Compound & Space group & Theory & Remark & Cell volume per atom [Å³ per atom] & observed \\
\hline
HfFeGe & No. 129 & SevenNet-l3i5 (machine-learned potential) & doubtful: it relaxed to a cell whose proportions differ from the given one's by over 8% & 16.0 & - \\
KLi2NiO2 & I4/mmm & DFT (PBEsol) & - & 12.6 & - \\
ZnInGeAs$_3$ & No. 8 & MACE-MPA-0 (machine-learned potential) & - & 25.6 & - \\
TiSi$_3$O$_8$ & No. 156 & SevenNet-l3i5+D3(BJ) (machine-learned potential) & - & 18.9 & - \\
CsRbI2Cl12 & R-3m & r2SCAN meta-GGA & - & 31.6 & - \\
Fe$_3$Ge & No. 221 & vdW-DF-cx & - & 11.6 & Fe3Ge (P63/mmc): volume = 12.21 Å³/atom (diffraction) \\
CaBi & No. 123 & PET-MAD-S 1.6 (machine-learned potential) & - & 30.3 & - \\
Mg$_4$SnGe$_3$N$_8$ & No. 1 & DFT (PBEsol) & - & 12.3 & - \\
NaLi$_5$Te$_2$F$_2$ & No. 139 & PET-MAD-S 1.6 (machine-learned potential) & - & 15.8 & - \\
La$_2$InGe$_2$ & No. 127 & HSE06 hybrid DFT & - & 26.3 & - \\
VCo$_2$B$_4$ & No. 71 & PET-OMat-S (machine-learned potential) & - & 7.8 & - \\
Ni$_2$PtF$_8$ & No. 12 & PET-OMat-S (machine-learned potential) & not the ground state & 12.3 & - \\
Zr$_6$C$_3$N & No. 5 & DFT (PBEsol) & - & 15.1 & - \\
Sr$_4$In$_2$Au$_6$SnGe$_7$ & No. 121 & optPBE-vdW & - & 23.6 & - \\
ullmannite-type IrSbSe & No. 198 & HSE06 hybrid DFT & - & 19.7 & - \\
WMo & No. 67 & MACE-MPA-0 (machine-learned potential) & - & 15.9 & - \\